Computed values

When zirconium titanate (space group No. 26) is calculated with HSEsol, the computed widest gap near the Fermi level is 4.346 eV and the computed gap between filled and empty levels is 4.346 eV. Experimentally, ZrTiO4 (alloy, Pbcn) has a band gap of 3.65 eV (diffuse reflectance at room temperature).

We ran PBE on the (11-20) facet of manganese vanadium nitride (MnVN2) (space group No. 166) (4.3 Å thick film) and found that its surface energy is 1.63 J/m².

We ran PBE on the neutral N vacancy (V_N) (next to 2 Nb and 4 Ti) in titanium niobium nitride (Ti4NbN5) (space group No. 12) (30-atom cell, chemical potentials of the pure elements) and found that its formation energy is 2.15 eV.

We ran PBEsol on a Rb dopant on a Cs site (Rb_Cs) in CLYC (CLYC) (substituted fraction x = 1/8) and found that its substitution energy is 0.22 eV.

We ran rSCAN on the (010) facet of platinum digermanide (space group No. 58) (6.3 Å thick film) and found that its density of states within about 0.2 eV of the Fermi level is 0.470 states/eV per atom.

When Sn2Ge3Si3 (space group No. 156) is calculated with PBEsol, the lattice constant a is 4.098 Å and the lattice constant c is 13.44 Å.

We ran SevenNet-0 (machine-learned potential) on neutral Si on the W site (Si_W) (next to 1 Ge and 9 Si) in MoW2GeSi5 (space group No. 8) (27-atom cell, chemical potentials of the pure elements) and found that its formation energy is 1.92 eV.

When the (10-10) facet of MoIr intermetallic (space group No. 166) (3.9 Å thick film) is calculated with r2SCAN+rVV10, the density of states within about 0.2 eV of the Fermi level is 0.959 states/eV per atom.

We ran r2SCAN on Sr substituting for Rb in RbAu4In2 (space group I4/mcm) (1 in 4) and found that its density of states within about 0.4 eV of the Fermi level is 0.331 states/eV per atom.

We ran PBE on geikielite (magnesium titanate) and found that its formation energy is -2.95 eV per atom. In the lab, MgTiO3 (R-3) shows a formation enthalpy of -1570 kJ/mol (298 K, Kubaschewski's thermochemical tables).

When the (101) facet of Th2Ag intermetallic (space group No. 140) (9.1 Å thick film) is calculated with PBEsol, the work function is 3.42 eV.

We ran LDA on an ultrathin sheet of ZrSSe (space group No. 156) (1-layer) (remark: doubtful) and found that its electron affinity is 5.48 eV.